First-principles data

WC predicts that the (101) face of L10 PtCo (10.9 Å film) (remark: doubtful: it includes the strain energy of another functional's geometry) has a surface energy of 2.0 J m-2. DFT-PBEsol predicts that the (11-20) face of Sn<sub>2</sub>AuPd<sub>2</sub> (P3m1, No. 156) (4.4 Å film) has a vacuum work function of 4.6 eV. revPBE predicts that the (110) face of B1 lead telluride (6.8 Å film) (remark: doubtful: it includes the strain energy of another functional's geometry) has a surface energy of 0.4 J m-2. HSE06@PBE predicts that a two-dimensional crystal of Ge<sub>2</sub>SSe (Pmc2<sub>1</sub>, No. 26) (4 layers) has a calculated direct band gap of 1.551 eV. In the lab, bulk Ge2SSe (alloy, Pnma) shows a smallest direct gap of 1.38 eV (polarised absorption and photoreflectance). WC gives V3BiSb (R-3m) an electronic DOS in a window of about ±0.4 eV centered on the Fermi energy of 0.926 states/eV per atom. DFT-PBE gives Pt on the Cu site in CuNa<sub>3</sub>O<sub>2</sub> (R-3c, No. 167) (1 in 4) a unit-cell parameter a of 6.857 Å, a unit cell dimension c of 13.81 Å, a ⟨d⟩ from the doped site to its 2 NNs of 1.948 Å and a volumetric strain based on volume per atom of 2.854 %. DFT-PBEsol gives the (010) face of BiAgO<sub>2</sub> (C2/m, No. 12) (3.5 Å film) a surface energy of 0.3 J m-2. DFT-PBEsol gives the (111) surface of antifluorite Li2Se (Fm-3m) (10.3 Å film) an electron affinity of 1.4 eV. MS2 predicts that a neutral Ge-on-Si antisite defect in Ge<sub>5</sub>Si (P2<sub>1</sub>, No. 4) (24-atom cell) has a calculated maximum gap around the Fermi energy of 0.650 eV and a calculated gap between the highest occupied and lowest unoccupied levels of 0.650 eV. HSE06@PBE gives the (110) face of AgLiTe (F-43m, No. 216) (4.6 Å film) an ionisation energy of 4.9 eV. DFT-PBEsol predicts that MgZnO2 (Cm) has a volume per atom of 12 Å3/atom. MS2 predicts that a two-dimensional crystal of HfSrSe<sub>6</sub> (remark: doubtful) has an electronic DOS in a window of about ±0.4 eV centered on the Fermi energy of 0.303 states/eV per atom.